## IrLaOSb in P4/nmm
SevenNet-l3i5 (machine-learned potential) results
lowest zone-center optical phonon frequency (negative if imaginary): 47.39 cm^-1

## Ca5Ir3O12 in P-62m, substitutional In impurity at the Ir site (In_Ir), 1 in 6
vdW-DF-cx results
density of states within about 0.4 eV of the Fermi energy: 0.578 states/eV per atom

## MgHgZn2Se4 in I-42m, Bi substituting for Se, 1 in 16
N12 results
remark: doubtful
net spin magnetization integrated over the cell: 0.334 Bohr magnetons
largest local magnetic moment (spin contribution): 0.091 Bohr magnetons

## Bi3CuO6 in P2/m
GGA-PBEsol results
cell volume per atom: 14.3 Å^3/atom

## In8Sn in I4/mmm, (001) facet, 10.0 Å film
rMS-RPBEl results
vacuum work function: 3.74 eV

## alpha-O8V2Zn3, substitutional Co impurity at the Zn site (Co_Zn) (site 1 of 2), 1 in 6
HSEsol results
calculated largest Eg near the Fermi energy: 3.690 eV
calculated HOMO-LUMO gap: 3.690 eV
net spin magnetization integrated over the cell: 3 Bohr magnetons
largest local magnetic moment (spin contribution): 2.679 Bohr magnetons
measured: undoped O8V2Zn3 (Cmce): band gap 2.96 eV (powder, UV-vis absorption edge with integrating sphere)

## V4W in R-3m, (11-20) facet, 8.5 Å film
r²SCAN results
γ_surf: 2.80 J/m^2

## Rh3Sn4 in C2/m
GGA-PBEsol results
Debye characteristic temperature from elastic data: 260.0 K

## Ca2CoNiO2 in I-42m
r²SCAN results
calculated electronic band gap: 0.00 eV

## AlFeHfPt in F-43m, substitutional In impurity at the Al site (In_Al), 1 in 8
PET-OMat-S (machine-learned potential) results
energy of substitution: 1.10 eV

## Ba2Cu6P3 in P-62m, Sr substituting for Ba, 1 in 6
r²SCAN results
density of states within about 0.4 eV of the Fermi energy: 0.223 states/eV per atom

## NbMo in Pm-3m, (110) surface, 6.8 Å film
GGA-PBEsol results
vacuum work function: 4.64 eV

## Al6CoGa2 in P-62m
HSE results
calculated electronic band gap: 0.00 eV

## AgTeSe4 in P2/c
HISS results
density of states within about 0.4 eV of the Fermi energy: 0.322 states/eV per atom

## MnV4W3 in P4/mmm, (110) facet, 10.6 Å film
SCAN+rVV10 results
remark: doubtful: it includes the strain energy of another functional's geometry
γ_surf: 3.43 J/m^2

## Al4Np in Imma, (100) facet, 4.4 Å film
SOGGA results
remark: not the ground state; doubtful
net magnetic moment μ: 0.93 Bohr magnetons per atom

## GeSi5 in P63mc, neutral Si monovacancy (V_Si) (site 4 of 5), 48-atom cell
B3PW91 results
remark: doubtful: the cell, or its vacuum, may be too small for this result
calculated largest Eg near the Fermi energy: 1.280 eV
calculated HOMO-LUMO gap: 1.280 eV

## Pt3Ta in Pmmn
PET-OMAD-S (machine-learned potential) results
cell volume per atom: 15.3 Å^3/atom
measured: volume 15.39 Å³/atom (diffraction)

## AlAsCaO in P63mc
SevenNet-l3i5 (machine-learned potential) results
lowest zone-center optical phonon frequency (negative if imaginary): 57.25 cm^-1

## CsI5Rb4 in R-3m
SG4 results
remark: doubtful: it includes the strain energy of another functional's geometry
ΔHf: -1.55 eV per atom

## CaRhSn2 in Cmcm, (001) surface, 7.5 Å film
r2SCAN+SOC results
vacuum work function: 4.02 eV

## AgF2Ni in R-3m, (11-20) facet, 8.7 Å film
HSE results
calculated electronic band gap: 0.00 eV

## O11SrTa4 in P6322, substitutional Ca impurity at the Ta site (Ca_Ta) (site 2 of 2), 1 in 8
HSE results
calculated largest Eg near the Fermi energy: 2.270 eV
calculated HOMO-LUMO gap: 0.165 eV
net spin magnetization integrated over the cell: 3 Bohr magnetons
largest local magnetic moment (spin contribution): 0.454 Bohr magnetons

## CaMg2O8V2 in R3m
r²SCAN results
E_onset (α = 10 μm⁻¹): 3.818 eV
reflectance R at λ = 589 nm: 14.09 %
optical constant n at 589 nm: 2.202
absorption index k at 589 nm: 0.000
optical constant n at 193 nm: 2.036
absorption index k at 193 nm: 1.184